Calculations on Mg$_{3}$WO$_{6}$ (P2$_{1}$/c, #14) with an optimally tuned hybrid (PBE-based) yield a tuned SR EXX fraction of 26.3 % and a spatial spread of the Wannier orbital on which the hybrid functional is tuned of 1.07 Å².

With r2SCAN+rVV10, we obtain for α-CuV$_{2}$O$_{6}$ a max. atomic moment of 0.65 μ_B, a net magnetization of 0.00 T and a FM stabilisation energy against the most favourable competing order of -10 meV per magnetic atom. As measured, it has an ordered moment of 0.72 μB (for Cu, assuming one of two possible magnetic structures, extrapolated to 0 K, by neutron diffraction, on a powder).

With the study of a defect (r2SCAN+rVV10, against HSE06's band edges), we obtain for interstitial Cl (Cl$_{\mathrm{i}}$) in Cu$_{2}$HgSiTe$_{3}$S (Cm, #8) a mid-gap defect formation energy in the most favourable chemical-potential limit of 2.38 eV and an energy to form the interstitial from its elemental reservoir at a mid-gap Fermi level of 0.57 eV.

With DFT (r2SCAN), we obtain for NaNi$_{3}$O$_{4}$ (P$\bar{1}$, #2) (remark: the magnetic order is undecided) a max. atomic moment of 1.59 μ_B, a net magnetization of 0.16 T, a magnitude of the spin polarisation of the Fermi-level density of states of 100 % and a FM stabilisation energy against the most favourable competing order of -63 meV per magnetic atom.